DFT results

formula  symmetry  measured  functional  formation energy [eV per atom]
ScPt2B  P6222  -  GGA-PBE  -0.93
Zn3(SO4)S2  P21  -  GGA-PBE  -1.11
ThCl2F2  I4/m  -  r2SCAN+rVV10  -3.51
HfTiO4  C2/c  HfTiO4 (orthorhombic alpha-PbO2 type, disordered, Pbcn): formation enthalpy = -2034 kJ/mol (powder, 298 K, oxide-melt solution calorimetry with tabulated oxide enthalpies)  r2SCANh  -3.60
LiScPN3  Cc  -  HSE  -1.18
Sr(OH)Cl  P63mc  -  r2SCAN+rVV10  -2.40
ThNiBe  Pnma  -  r²SCAN  -0.23
Mo4Fe2C  Fd-3m  -  r²SCAN  0.03
rock-salt YSe  Fm-3m  -  GGA-PBE  -1.78
BaSi5PN9  Cm  -  r²SCAN  -1.24
zirconium nickel silicide ZrNiSi  Pnma  -  r²SCAN  -0.94
lithium manganese tungsten oxide Li2MnWO6  R3  -  r2SCAN+U  -2.16